At the r²SCAN+rVV10 level, cubic RbF(100) on orthorhombic Bi2SiO5(110), fit 2 shows a work of separation (WoS) of 0.471 J m⁻², a shortest film–substrate distance of 2.24 angstrom and an interface dipole potential of -0.658 eV.
At the HSE06 + SOC level, ZnO/Mg0.125Cd0.0625Zn0.8125O on ZnO(0001) shows a CBO (Mg0.125Cd0.0625Zn0.8125O relative to ZnO) of -0.000371 eV, a calculated bandgap of ZnO of 2.47 eV and a calculated bandgap of Mg0.125Cd0.0625Zn0.8125O of 2.53 eV.
At the a dielectric-dependent hybrid + SOC level, La0.5Y0.5LuO3/La0.5Bi0.5In0.5Lu0.5O3 on La0.5Bi0.5In0.5Lu0.5O3(001) shows a VBO (La0.5Y0.5LuO3 relative to La0.5Bi0.5In0.5Lu0.5O3) of -0.274 eV, a calculated bandgap of La0.5Y0.5LuO3 of 6.40 eV and a calculated bandgap of La0.5Bi0.5In0.5Lu0.5O3 of 4.11 eV.
At the HSE06 + SOC level, the In0.5Al0.1875Ga0.3125As–In0.1875Al0.8125As0.9375Sb0.0625 heterointerface on a (001) InP substrate shows a CBO (In0.1875Al0.8125As0.9375Sb0.0625 relative to In0.5Al0.1875Ga0.3125As) of 0.589 eV, a VBO (In0.5Al0.1875Ga0.3125As relative to In0.1875Al0.8125As0.9375Sb0.0625) of 0.137 eV, a calculated bandgap of In0.5Al0.1875Ga0.3125As of 0.931 eV and a calculated bandgap of In0.1875Al0.8125As0.9375Sb0.0625 of 1.66 eV.
At the r²SCAN+rVV10 with HSE06 band edges level, the orthorhombic SrZrO3(010)/PbFCl-type LaSF(001) heterointerface shows a VBO (SrZrO3 relative to LaSF) of -1.18 eV and a CBO (SrZrO3 relative to LaSF) of 1.77 eV.
At the r²SCAN+rVV10 level, zinc-blende ZnTe(110) on antifluorite Na2Te(110) shows a work of separation (WoS) of 0.328 J m⁻², a shortest film–substrate distance of 2.71 angstrom and an interface dipole potential of 1.14 eV.
At the r²SCAN+rVV10 level, P63/mmc YSF(0001) on R-3c Al2O3(0001) shows a work of separation (WoS) of 1.67 J m⁻², a shortest film–substrate distance of 1.73 angstrom and an interface dipole potential of 1.28 eV.
At the r²SCAN level, MoB-type tungsten monoboride shows an incompressibility of 362 GPa. Measurements on WB (I41/amd) find a bulk modulus of 381 GPa (powder, radial X-ray diffraction in a diamond anvil cell to 36 GPa).
According to r²SCAN+rVV10, cubic La(100) on cubic KMgF3(100) (remark: this method failed a lab check: work of separation) has a work of separation (WoS) of 0.569 J m⁻².
According to r²SCAN+rVV10, orthorhombic MoO3(100) on hexagonal MoS2(0001) has a work of separation (WoS) of 0.278 J m⁻², a shortest film–substrate distance of 3.07 angstrom and an interface dipole potential of 1.44 eV.
At the r²SCAN level, MgAl2O4 spinel in Fd-3m shows a mass density of 3.58 g/cm^3, an E_compound − E_competing phases of -41 meV per atom and an atomization energy per atom of 6.15 eV/atom. When it is measured, the density is 3.6 g/cm³ (spinel, 298 K) and the cohesive energy is 6.101 eV per atom.
At the a dielectric-dependent hybrid + SOC level, the SrGeO3–SrTiO3 heterointerface on a (001) CaTiO3 substrate (remark: this method failed a lab check: barrier for electrons) shows a CBO (SrTiO3 relative to SrGeO3) of 1.26 eV.
At the HSE level, SrGaGeN3 in P21 shows a calculated energy band gap of 3.68 eV.
According to DD-RSH-CAM with spin-orbit coupling, BeGeAs2 in I-42d has a calculated energy band gap of 1.19 eV.
At the r²SCAN+rVV10 level, trigonal CaMg2N2(0001) on orthorhombic Zn2SnO4(101) [spinel (111)] shows a work of separation (WoS) of 2.01 J m⁻², a shortest film–substrate distance of 1.85 angstrom and an interface dipole potential of 0.119 eV.
At the r²SCAN+rVV10 level, orthorhombic Ca2SiO4(010) on orthorhombic CsS(011) shows a work of separation (WoS) of 0.671 J m⁻², a shortest film–substrate distance of 2.75 angstrom and an interface dipole potential of 0.488 eV.
At the r²SCAN+rVV10 with HSE06 band edges level, the cubic YN(100)/tetragonal Ba3SiO5(001) heterointerface shows a VBO (YN relative to Ba3SiO5) of 0.490 eV and a CBO (YN relative to Ba3SiO5) of -3.38 eV.
At the r²SCAN+rVV10 level, I4/mcm Mo5Si3(110) on I4/mcm W5Si3(110) shows a work of separation (WoS) of 5.61 J m⁻², a shortest film–substrate distance of 2.51 angstrom and a work function difference (Mo5Si3 minus W5Si3) of 0.187 eV.
At the HSE06 + SOC level, the In0.25Al0.75As0.625Sb0.375–InP heterointerface on a (001) InP substrate shows a CBO (InP relative to In0.25Al0.75As0.625Sb0.375) of -0.686 eV, a VBO (In0.25Al0.75As0.625Sb0.375 relative to InP) of 0.574 eV, a calculated bandgap of In0.25Al0.75As0.625Sb0.375 of 1.50 eV and a calculated bandgap of InP of 1.38 eV.
At the r²SCAN+rVV10 level, the interface between Pt(001) and zircon-type HfSiO4(101) shows an equilibrium interfacial distance d0 of 2.17 angstrom.
According to r²SCAN, the Ge(001)–IrSi interface has an interface energy of 1.12 J m⁻².
At the r²SCAN+rVV10 with HSE06 band edges level, the cubic GaAs(110)/perovskite YScO3(100) heterointerface, fit 2 shows a VBO (GaAs relative to YScO3) of 3.25 eV and a CBO (GaAs relative to YScO3) of -1.75 eV.
According to r²SCAN+rVV10, cubic ZnSe(110) on orthorhombic SiSe2(110), fit 2 has a work of separation (WoS) of 0.233 J m⁻², a shortest film–substrate distance of 2.97 angstrom and an interface dipole potential of 0.635 eV.
At the r²SCAN+rVV10 level, P4/mbm KAlF4(001) on I23 Bi12SiO20(100) shows a work of separation (WoS) of 0.326 J m⁻², a shortest film–substrate distance of 2.66 angstrom and an interface dipole potential of -0.644 eV.